First-principles data

GGA-PBE run on Be3ZnO4 in I-42m finished: formation energy = -2.3 eV per atom
GGA-PBEsol run on BaPTe3 in P2_1/c finished: formation energy = -0.7 eV per atom
PBE0@PBE run on In2GaAl3N6 in Cm finished: calculated band gap = 3.2 eV
GFN1-xTB (tight binding) run on MoSe2, free-standing 2D crystal, +2.4% uniaxial strain in its plane, at right angles to a shortest lattice vector finished: CBM effective mass = 0.59 m₀
vdW-DF-cx run on HfSnO4 in R-3m, at 7.5 GPa finished: volume = 11 Å³/atom
GGA-PBE run on NbV in Cmmm, -1.2% biaxial strain in the (010) plane (remark: without LO-TO splitting) finished: maximum zone-center phonon frequency (no LO-TO splitting) = 233 cm^-1
CHGNet 0.3.0 (machine-learned potential) run on In in Cmme, at 1 GPa (remark: doubtful) finished: volume = 27 Å³/atom; vs measured: In (I4/mmm) at ambient pressure: volume 25.49 Å³/atom (diffraction)
GGA-PBEsol run on Hf2Zr3SiCN3 in Imm2 finished: a-axis lattice constant = 3.275 Å, b-axis lattice constant = 4.769 Å, lattice parameter c = 16.91 Å, density = 8.963 g/cc, average nearest-neighbor distance ⟨d_NN⟩ = 2.275 Å
LAK run on baddeleyite (ZrO2) finished: calculated band gap = 4.3 eV; vs measured: band gap 5.5 eV
r²SCAN run on L10 FePd, at 10 GPa finished: volume = 13 Å³/atom
GGA-PBE run on ZrTiO4 in Cmmm, -1.5% uniaxial strain along [001] finished: calculated direct band gap = 2.232 eV; vs measured: unstrained ZrTiO4 (alloy, Pbcn): band gap 3.65 eV (diffuse reflectance at room temperature)
GGA-PBE run on LiInO2 in P-6m2 finished: frequency of the lowest Γ-point optical mode (negative values denote imaginary frequencies) = 172.8 cm^-1
GLLB-SC run on TeF4 in P212121 finished: calculated direct band gap = 6.089 eV
GGA-PBEsol run on MgNd in P4/mmm, -1% biaxial strain in the (001) plane finished: a-axis lattice constant = 3.791 Å
SevenNet-l3i5 (machine-learned potential) run on YSc4Al2N7 in I4mm (remark: without LO-TO splitting) finished: maximum zone-center phonon frequency (no LO-TO splitting) = 780 cm^-1
GGA-PBEsol run on HfOS in P213, -0.75% biaxial strain in the (001) plane finished: CBM effective mass = 0.86 m₀